Calculated properties

Calculations on tetragonal Ru₂PtGa₄ (space group I4/mmm) with r2SCAN meta-GGA yield a calculated electronic band gap of 0.00 eV.
Calculations on triclinic CaPbLu₇Al₇O₂₄ (space group P1) with PBE0 yield a density of 8.19 g cm⁻³ and an energy relative to the most stable decomposition products of 57 meV per atom.
Calculations on CuBe3CoO5 (space group P63mc) with r2SCAN+U yield a shear modulus of elasticity of 113 GPa and a Young's modulus of elasticity of 289 GPa.
Calculations on trigonal Sc₂WO₆ (space group P312) with r2SCAN+U yield a magnetization M of 0.00 μB/atom.
With r2SCAN meta-GGA, we obtain for Na5CuHf3Te3O18 (space group P-1) a bulk modulus K of 74 GPa.
Calculations on hexagonal ErZnGa (space group P6₃mc) with r2SCAN meta-GGA yield an E_f of -0.67 eV/atom.
With HSE06 hybrid DFT, we obtain for monoclinic ordered Sc₂Se₂.₅S₀.₅ (space group C2/m) a calculated electronic band gap of 0.41 eV.
Calculations on a (100)-oriented cubic HgTe surface (space group F-43m) with r2SCAN+rVV10 yield a γ_surf of 0.24 J/m².
Calculations on tetragonal ordered In₁.₅Al₀.₅S₃ (space group I4₁/amd) with HSE06 hybrid DFT yield a calculated energy gap including spin-orbit interaction of 2.33 eV, a density of 4.15 g cm⁻³ and an energy relative to the most stable decomposition products of 35 meV per atom.
Calculations on monoclinic KFeSiO₄ (space group Cc) with r2SCAN+U yield an E_f of -2.43 eV/atom.
With r2SCAN+rVV10, we obtain for hexagonal La₂BeO₄ (space group P-6m2) a volume of 15.0 A^3/atom.
Calculations on KMnW2O8 (space group P-1) with r2SCAN+U (remark: the magnetic order is undecided) yield a magnetization M of 0.33 μB/atom.
With r2SCAN meta-GGA, we obtain for the (001) surface of Th7Zr3O20 (space group P-1) a valence band maximum below the vacuum level of 5.99 eV.
With r2SCAN meta-GGA, we obtain for Ir6ZnGa4Al (space group Immm) a volume of 13.7 A^3/atom.
Calculations on monoclinic KGd(CO₃)₂ (space group C2/c) with an estimate of Ce³⁺'s light (PBEsol ΔSCF and a learned potential's force constants, scaled to measurement) yield an estimated Ce³⁺ 5d→4f emission energy of 3.17 eV.
With r2SCAN meta-GGA, we obtain for tetragonal MnRh₂ZnSb (space group P4/nmm) an energy relative to the most stable decomposition products of 26 meV per atom and a total DOS at the Fermi energy of 0.37 per eV per atom.